Simulation summary

| formula | symmetry | case | method | remark | atomic volume [Å3/atom] | lab value |
|---|---|---|---|---|---|---|
| NbN | Fm-3m | - | PBE | - | 10.9 | volume 10.50 Å³/atom (diffraction) |
| BaCuSnO4 | I4mm | at 8 GPa | CHGNet 0.3.0 (machine-learned potential) | - | 13.4 | - |
| BiFeSrBaO$_{6}$ | F-43m | at 2 GPa | PBEsol | not the ground state | 13.5 | - |
| Ge$_{2}$Sb$_{2}$Te$_{5}$ | R3m | - | LDA | - | 29.3 | - |
| GeSi3 | P-4m2 | - | GFN1-xTB (tight binding) | - | 22.6 | - |
| Li8PbO6 | R-3 | - | PET-OMAD-S (machine-learned potential) | - | 9.2 | volume 9.24 Å³/atom (diffraction) |
| In3Ga2AlN6 | P3m1 | - | PBEsol | - | 13.2 | - |
| AgIn2 | R3m | +1.5% uniaxial strain along [11-20] | PET-MAD-S 1.6 (machine-learned potential) | doubtful: the cells may differ in a second way, such as a distortion that only some of them made, so their differences needn't come from the stated change | 23.0 | unstrained AgIn2 (I4/mcm): volume 22.17 Å³/atom (diffraction) |